Simulation summary

Compound; Space group; Case; Functional; Remark; Calculated lowest direct bandgap [eV]; observed
Ga2O3; -; film, in (100) orientation,, thickness t ≈ 12 Å; HSE06@PBE; -; 3.968; -
Ru2GeSi; P21; -; HSE; doubtful: the step to a band edge, which was taken from another method's bands, may not hold here; 0.771; RuSi0.5Ge0.5 (alloy, P213): band gap 0.2 eV (electrical transport)